## ordered Hf0.2Zr0.8Se2 in P-3m1, trigonal, under uniaxial strain of +3% in the [11-20] direction, other dimensions fixed
rVV10 results
lowest optical phonon at the zone centre (negative if imaginary): 12.53 cm⁻¹

## RbPbI3 in I4/mcm, tetragonal, in the unit cell of CsPbI3
DD-r2SCANH results
calculated smallest direct gap: 2.865 eV

## Pt2Al3 in P-3m1, trigonal
DFT-r2SCAN results
lattice constant a: 4.206 Å
lattice constant c: 5.194 Å
density: 9.829 g/cm³
mean distance to the nearest neighbour: 2.513 Å
observed: a = 4.208, c = 5.172 Å (Ni2Al3 type); Pt2Al3 (phase not stated): density = 9.862 g/cm³ (phase stable below 1794 K, X-ray)

## VTaAl6 in P4/mmm, tetragonal
DFT-PBEsol results
bulk modulus: 133 GPa

## BSi2As in I-42d, tetragonal
SOGGA results
lowest optical phonon at the zone centre (negative if imaginary): 139.0 cm⁻¹

## K2Cu2SSe in Amm2, orthorhombic
DFT-r2SCAN results
formation energy: -0.85 eV/atom

## Ta3In in P4/mmm, tetragonal
HSE12s results
density of states within about 0.2 eV of the Fermi level: 0.437 states/eV per atom
mean Fermi velocity: 4.579 10⁵ m/s

## CuSeO3 in P-1, triclinic, P = 6 GPa
HSE06+D3(BJ) results
remark: not the ground state
largest spin moment on one atom: 0.757 μB
observed: CuSeO3 (monoclinic, P21/c) at ambient pressure: ordered moment = 0.73 μB (for Cu, 1.5 K, neutron diffraction)

## SrYAuS3 in Cmcm
DFT-HSE06 results
calculated band gap: 2.52 eV

## SnSi3 in Imm2
DFT (LDA) results
remark: doubtful: it includes the strain energy of another functional's geometry
formation energy: 0.13 eV/atom

## Ba2RuRhPb2 in P-4m2, tetragonal
DFT-r2SCAN results
volume: 29.9 Å³/atom

## IrCu4Al5 in P4/m, tetragonal
DFT (LDA) results
density of states within about 0.2 eV of the Fermi level: 0.240 states/eV per atom

## Ta3In3Al2 in P-62m, hexagonal
vdW-DF3-opt2 results
density of states within about 0.2 eV of the Fermi level: 0.531 states/eV per atom

## Sr2CoAuC in P4/mmm, tetragonal
DFT-PBEsol results
density of states within about 0.2 eV of the Fermi level: 0.446 states/eV per atom
shear modulus (Hill average): 34.99 GPa
Young's modulus (Hill average): 89.90 GPa
elastic constant C11: 126.3 GPa
elastic constant C12: 27.11 GPa
elastic constant C13: 19.11 GPa

## WTi2Si6 in C222, orthorhombic
DFT-HSE06 results
calculated band gap: 0.00 eV

## ceria (CeO2) in Fm-3m, cubic, biaxially strained by +0.5% in the (111) plane
DFT-HSE06 results
lowest optical phonon at the zone centre (negative if imaginary): 265.1 cm⁻¹

## VAl in Cmmm, orthorhombic
DFT-r2SCAN results
volume: 14.0 Å³/atom

## In2ZrCl6 in P-3m1, trigonal
rVV10 results
electron effective mass: 0.96 m_e

## Cs2BaMgI2Br4 in I4/mmm
DFT-r2SCAN results
volume: 42.3 Å³/atom

## Ag2HgGeS4 in I-4
MS1 results
volume: 23.3 Å³/atom

## Na2TlNbO4 in I-42m
r2SCAN+D3(BJ) results
formation energy: -2.16 eV/atom

## NbRh3Ga2 in P4/mmm, tetragonal
DFT-HSE06 results
formation energy: -0.86 eV/atom

## B3 MgTe
PET-OMat-S (machine-learned potential) results
volume: 34.5 Å³/atom
observed: MgTe (P63mc): volume = 32.42 Å³/atom (diffraction)

## HfPtO4 in I41md
SevenNet-l3i5 (machine-learned potential) results
elastic constant C44: 71.73 GPa
Poisson's ratio (Hill average): 0.358
longitudinal speed of sound in a polycrystal: 5.577 km/s
transverse speed of sound in a polycrystal: 2.626 km/s
elastic Debye temperature: 382.8 K